formula  space group  system  method  remark  result  measured
rhombohedral NaCrSSe(112̄0) surface  R3m, no. 160  t_film = 5.5 Å  LDA  doubtful: it includes the strain energy of another functional's geometry  surface energy 0.98 J/m²  -
monoclinic Cd₂ZnS₃  C2, no. 5  -  PBEsol  -  mean distance from S to its 4 nearest neighbours 2.456 Å  -
TaNi2  I4/mmm  (110) surface, 11.2 Å film  WC  doubtful: it includes the strain energy of another functional's geometry  surface energy 2.36 J/m²  -
tetragonal Pt₆ZnAl  P4/mmm, no. 123  germanium replacing aluminum, sublattice concentration 1/4  PET-MAD-S 1.6 (machine-learned potential)  -  substitution energy 1.90 eV  -
tetragonal BaSrS₃  I4₁md, no. 109  -  rSCAN  doubtful: it includes the strain energy of another functional's geometry  energy of mixing from Ba2S3 and Sr2S3 in the I41md structure 24.66 meV/atom  -
rhombohedral InGaO₃(0001) surface  R3̄, no. 148  t_film = 9.5 Å  PBE  -  electron affinity 4.59 eV  -
hexagonal KCaCO₃F(112̄0) surface  P6̄m2, no. 187  t_film = 12.9 Å  r2SCAN  -  electron affinity 1.33 eV  -
hexagonal TiNbW₂S₄Se₄  P6̄m2, no. 187  -  r2SCAN+D3(BJ)-ATM  -  density of states within about 0.4 eV of the Fermi level 0.419 states/eV per atom  -
monoclinic bismuth bromide (BiBr₃)  C2/m, no. 12  -  MS2  doubtful: it includes the strain energy of another functional's geometry  energy of formation -0.83 eV per atom  BiBr3 (P21/c): formation enthalpy -63 kcal/mol, or -0.683 eV/atom (298 K)
monoclinic Ga₃AlN₄  Pm, no. 6  -  PBE  -  volume 11.5 Å³ per atom  -
trigonal GeMg₂Se₃(112̄0) surface  P3̄m1, no. 164  t_film = 7.9 Å  PBEsol  -  surface energy 0.59 J/m²  -
cubic Li₂CdPd  Fm3̄m, no. 225  gallium replacing palladium, sublattice concentration 1/8  r2SCAN  -  lattice constant a 6.229 Å; change in volume per atom 1.214 %  -
silicon (Si)  -  substitutional antimony, sublattice concentration 1/54  PBEsol  -  substitution energy 0.90 eV  -
monoclinic Ti₂GeSi₃  C2, no. 5  -  PBEsol  -  lattice constant a 4.816 Å; lattice constant b 8.271 Å; lattice constant c 4.913 Å; density 4.917 g/cm³; mean distance to the nearest neighbour 2.546 Å; β of the conventional cell 119.3 °  -
InSbTe3  Cc  (010) surface, 8.2 Å film  PBE  -  mean distance to the nearest neighbour 2.801 Å; distance between the film's outermost nuclei 7.462 Å; shortest distance between two atoms 2.714 Å  -
hexagonal tungsten disulfide (WS₂)  P6₃/mmc, no. 194  2D sheet, 1L  PBE  -  ionization potential 5.57 eV  WS2 (R3m): ionisation energy 5.74 eV (film, 1 layer)